First-principles data

tetragonal Pt5CuP (platinum copper phosphide) (space group No. 123), with the lattice vectors of Pt5AgP by GGA-PBEsol → calculated bandgap 0.00 eV
orthorhombic Si7GeSn6 (space group No. 44) by GAM → calculated bandgap 0.00 eV
monoclinic C8H18N2Te4 (space group No. 12), (100) biaxial strain, ε = -1.5% by HSE12 → calculated bandgap 1.53 eV
tetragonal intermetallic CoPt7 (space group No. 139), (001) biaxial strain, ε = +0.8% by GGA-PBEsol → calculated bandgap 0.00 eV
monoclinic MgLi2SiS2Se2 (space group No. 5) by HSE → calculated bandgap 3.86 eV
CO2 (space group R-3m) by HSE06+D3 → calculated bandgap 8.37 eV
monoclinic ordered AlSn0.5Ge0.5SbTe4 (space group No. 6), with the lattice vectors of Sc2SnGeSb2Te8 by DFT-LDA (remark: doubtful: the gap is so narrow that the bands may be crossed or inverted) → calculated bandgap 0.09 eV
rhombohedral ZnSiO3 (space group No. 155), biaxially strained by -1.5% in the (0001) plane, cell otherwise fixed by HSE06@PBE → calculated bandgap 5.60 eV
C7H5AtO2 (space group P21) by rVV10 → calculated bandgap 2.06 eV
rhombohedral YZnPSe (space group No. 166), with the lattice vectors of YZnPS by HSE06+D3 → calculated bandgap 1.25 eV
C5H11NO2 (space group P21/c), at 6 GPa by DFT-LDA → calculated bandgap 5.64 eV
orthorhombic Hf3Co6B3Si2Ge (space group No. 42), (001) biaxial strain, ε = -2.25% by GGA-PBEsol → calculated bandgap 0.00 eV
monoclinic Ga4NAs3 (space group No. 8), under +0.75% shear between [010] and [100] by r²SCAN → calculated bandgap 0.00 eV
orthorhombic LuVPO (space group No. 51), biaxially strained by +2% in the (100) plane, cell otherwise fixed by HSE → calculated bandgap 1.24 eV
AlB2-type PuB2 (space group No. 191) by DFT-LDA (remark: not the ground state) → calculated bandgap 0.00 eV
triclinic ordered Cd0.5Hg0.5Te0.75S0.25 (space group No. 1), -2% [001] uniaxial strain by HSE → calculated bandgap 0.70 eV
orthorhombic HfSi3C4 (space group No. 38) by r²SCAN → calculated bandgap 1.28 eV
tetragonal intermetallic Ti4Mn3Fe (space group No. 123) by GGA-PBEsol → calculated bandgap 0.00 eV
Mg2PbZnTe4 (space group Cm), on the lattice of Mg2CdZnTe4 by DSH → calculated bandgap 1.29 eV
rhombohedral NaF2H (space group No. 166) by r2SCAN+rVV10 → calculated bandgap 7.83 eV
monoclinic MoPt3Te8 (molybdenum platinum telluride) (space group No. 12) by r2SCAN+rVV10 → calculated bandgap 0.00 eV
triclinic BiNbO4, (010) biaxial strain, ε = -1% by revTPSS → calculated bandgap 2.54 eV; vs measured: BiNbO4 (P-1): optical gap 3.36 eV (at an unstated temperature, by diffuse reflectance, on a polycrystal)
orthorhombic AgC2N3 (space group No. 62), at p = 8 GPa by DFT-LDA → calculated bandgap 2.64 eV
trigonal IrGe4 (iridium germanide) (space group No. 152), +1% [11-20] uniaxial strain by r2SCAN+SOC → calculated bandgap 0.00 eV